First-principles data

With HSE06@PBE, we obtain for Mg4CdZnAs4 (Pm) a computed minimum direct energy gap of 1.137 eV.

With PBE0@PBE, we obtain for KNaO8I2 (R-3m) a computed bandgap of 5.07 eV.

Calculations on In₂GeS (R3m, no. 160) with SevenNet-0 (machine-learned potential) yield an elastic constant C44 of 10.04 GPa, a Voigt-Reuss-Hill Poisson ratio ν_VRH of 0.386, a polycrystalline longitudinal sound velocity of 3.225 km s⁻¹, an isotropic aggregate V_S of 1.392 km s⁻¹ and a Debye temperature (elastic) of 152.1 K.

With DFT-PBEsol, we obtain for InBPAs (Pmm2, no. 25) a softest optical mode frequency at q = 0 (negative if unstable) of 77.40 cm^-1.

With DFT-PBE, we obtain for Cd₄YSbO₄ (P4/mmm, no. 123) (pressure: 5 GPa) (remark: without LO-TO splitting) a highest Γ-point phonon frequency of 457 cm^-1.

Calculations on Ga₂Sc₂As₃N (I4/mmm, no. 139) with MACE-MPA-0 (machine-learned potential) yield an elastic constant C44 of 33.00 GPa.

With DFT (LDA), we obtain for Pt₃S₂Se₄ (Cm, no. 8) a cell volume per atom of 18.3 Å³/atom.

With DFT-HSE06, we obtain for PbCdSSe (P63mc) (-1.5% uniaxial strain along [0001]) a computed bandgap of 1.84 eV.

Experiment gives Sn2Mn (I4/mcm) a volume of 20.13 Å³/atom (diffraction). With DFT-PBE, we obtain for Sn₂Mn (I4/mcm, no. 140) a cell volume per atom of 19.7 Å³/atom.

With MACE-MPA-0 (machine-learned potential), we obtain for TlYO₃ (R32, no. 155) a cell volume per atom of 15.0 Å³/atom.

With DFT-HSE06, we obtain for SnHfSr₂O₆ (P4/mmm, no. 123) a computed bandgap of 4.72 eV.

With PET-OMat-S (machine-learned potential), we obtain for CoRhRu (Imm2, no. 44) a formation energy from the elements of 0.10 eV atom⁻¹.

Experimentally, InP (F-43m) has a volume of 25.27 Å³/atom (diffraction). With PET-OMAD-S (machine-learned potential), we obtain for InP (P6₃/mmc, no. 194) a cell volume per atom of 20.7 Å³/atom.

With DFT-PBE, we obtain for SiGeO₄ (P6₃mc, no. 186) (remark: doubtful) a hole effective mass (harmonic mean over directions) of 1.871 m0.

Calculations on TaPb₂BiO₆ (Fm-3m, no. 225) with DFT-PBE yield a softest optical mode frequency at q = 0 (negative if unstable) of -207.8 cm^-1.

Calculations on Cu₅MgO₆ (P3m1, no. 156) with BLYP yield a DOS within ~0.4 eV of E_F of 0.968 states/eV per atom and a highest spin moment of any atom of 0.048 μB.

With DFT-PBEsol, we obtain for Ru₂BiAsO₆ (R3, no. 146) (pressure: 3 GPa) a volume strain ε_V of -2.256 %.

Calculations on ZrHfN₂ (P4/mmm, no. 123) ((001) biaxial strain, ε_∥ = +1.6%, ε_⊥ = 0) with DFT-PBE yield a DOS within ~0.2 eV of E_F of 0.330 states/eV per atom, a mean magnitude of the group velocity on the Fermi surface of 9.658 10⁵ m/s, an energy relative to the unstrained structure of 11.57 meV per atom and an average in-plane stress (σ_xx + σ_yy)/2 (tensile > 0) of 9.273 GPa.

In experiments on unstrained ZnSe (zincblende, F-43m), the band gap is 2.67 eV. Calculations on 4H-ZnSe (P63mc) (+3.6% biaxial strain in the (0001) plane, other dimensions held) with PBE0@PBE yield a computed bandgap of 2.74 eV.

Calculations on Cs2BaV4O12 (P4/mmm) with PBE+U yield a hole effective mass (harmonic mean over directions) of 2.778 m0.

With DFT-PBEsol, we obtain for a two-dimensional crystal of W₄Te₃S₅ (in-plane strain: +1.5%, biaxial) a DOS within ~0.2 eV of E_F of 0.199 states/eV per atom, an energy relative to the unstrained structure of 5.797 meV per atom and an average in-plane stress (tensile positive) of 2.062 N/m.

Calculations on Al₂GaInO₆ (Cm, no. 8) (-3% (010) biaxial strain) with DFT-PBEsol yield a cell volume per atom of 10.5 Å³/atom.

With DFT-r2SCAN, we obtain for Mn₂SeSO₈ (Amm2, no. 38) ((001) biaxial strain, ε_∥ = +2%, ε_⊥ = 0) a magnetic moment per atom of 0.83 μB per atom.

Calculations on TiSnSe4 (P2/m) (at 4 GPa) with PBE+D3(BJ) yield a unit cell dimension a of 5.547 Å, a b lattice parameter of 3.586 Å, a lattice parameter c of 6.500 Å, a ρ_calc of 6.196 g/cm³, a mean nearest-neighbour (NN) spacing of 2.569 Å and a mean bond length between the Ti site and its 6 nearest neighbours of 2.547 Å.